Simulation summary

hexagonal Mg2EuCu9 (P6_3/mmc, hexagonal) | LDA | formation energy per atom -0.1 eV/atom
trigonal CoAgSn2 (P-3m1, trigonal) | PBE | density of states within about 0.2 eV of the Fermi energy 0.637 states/eV per atom | average band velocity magnitude at EF 5.432 10⁵ m/s | arithmetic mean of the Voigt and Reuss shear moduli 31.63 GPa | modulus of elasticity (Hill average) 83.64 GPa | C11 113.9 GPa | C12 60.95 GPa
Ge2ZrSnO6 (R3m) | PBEsol | me* 0.73 m_0
tetragonal Pt6GeTa (P4/mmm, tetragonal), pressure: 1.5 GPa | r²SCAN | density of states within about 0.2 eV of the Fermi energy 0.516 states/eV per atom
Ba2FeMoSe6 (I4/m), at 3 GPa | LDA (remark: doubtful) | magnetization M 0.2 μ_B/atom
orthorhombic SnGeN2 (Ima2, orthorhombic), under biaxial strain of +0.5% in the (001) plane | PW91 | me* 0.27 m_0
WAl2 (Fm-3m), on the lattice of TaAl2 | WC | density of states within about 0.2 eV of the Fermi energy 1.236 states/eV per atom | average band velocity magnitude at EF 3.369 10⁵ m/s
tetragonal GeSnO2 (P4mm, tetragonal) | r2SCAN+rVV10 | calculated band gap 0.9 eV
cubic RbLiTa2O6 (Fm-3m, cubic), in the unit cell of CsLiTa2O6 | PBEsol (remark: doubtful) | directionally averaged hole effective mass (harmonic mean) 1.568 m_0
tetragonal RuNiGa2 (P4/mmm, tetragonal) | PET-OMat-S (machine-learned potential) | formation energy per atom -0.3 eV/atom
orthorhombic BaTiTe2H2 (Pmm2, orthorhombic), biaxially strained by +2.25% in the (100) plane, cell otherwise fixed | PBE | mean nearest-neighbour (NN) spacing 2.380 angstrom | shortest H nearest-neighbour distance 1.813 angstrom | d_max from H to its first coordination shell 2.062 angstrom
Hf3ZrO8 (I-42m) | r²SCAN | volume 11 Å³ per atom
monoclinic Li2TaNbO6 (C2, monoclinic), +1% uniaxial deformation along [001] | PBEsol | calculated band gap 3.8 eV
monoclinic GaB4P5 (Cm, monoclinic) | GFN1-xTB (tight binding) | volume 14 Å³ per atom
wurtzite SiGe | PBE (remark: without LO-TO splitting) | maximum zone-center phonon frequency (no LO-TO splitting) 396 cm⁻¹; vs expt.: Si0.5Ge0.5 (diamond-type random alloy, Fd-3m): highest zone-centre phonon = 490 cm⁻¹ (film, 300 K, Raman scattering)
TiWO5 (Amm2) | PW91 | density of states within about 0.2 eV of the Fermi energy 0.090 states/eV per atom
Sn2GeSiS8 (Cmm2) | PBEsol | calculated band gap 0.0 eV
monoclinic Mo4SSe7 (Pm, monoclinic), +1% uniaxial deformation along [100] | GFN1-xTB (tight binding) (remark: doubtful: it relaxed to a cell whose proportions differ from the given one's by over 8%) | directionally averaged hole effective mass (harmonic mean) 1.237 m_0 | strain energy 0.735 meV atom⁻¹ | applied uniaxial stress (σ > 0 for tension) 1.159 GPa
trigonal SrAlSiH (P3m1, trigonal), in the unit cell of SrAlGeH | r²SCAN | mean nearest-neighbour (NN) spacing 2.118 angstrom | mean bond length between the Si site and its 3 nearest neighbours 2.491 angstrom
rhombohedral Co4NiSi10 (R-3m, rhombohedral), under biaxial strain of +3% in the (0001) plane | SevenNet-0 (machine-learned potential) | strain energy 12.50 meV atom⁻¹ | half-trace of the in-plane stress tensor (compression negative) 5.460 GPa
monoclinic PdSb2 (palladium diantimonide) (C2/c, monoclinic) | PET-OMat-S (machine-learned potential) | volume 27 Å³ per atom; vs expt.: PdSb2 (Pa-3): volume = 22.45 Å³/atom (diffraction)
orthorhombic MgZnO2 (Pmn2_1, orthorhombic), +3% uniaxial deformation along [010] | PBE | volume 13 Å³ per atom
Hf2ZrTiO8 (Pmm2), at 3 GPa | PBEsol | volume 11 Å³ per atom
monoclinic ZrSnS4 (P2/m, monoclinic), pressure: 1 GPa | LDA | min. optical phonon freq. at Γ (imag. as negative) 46.91 cm⁻¹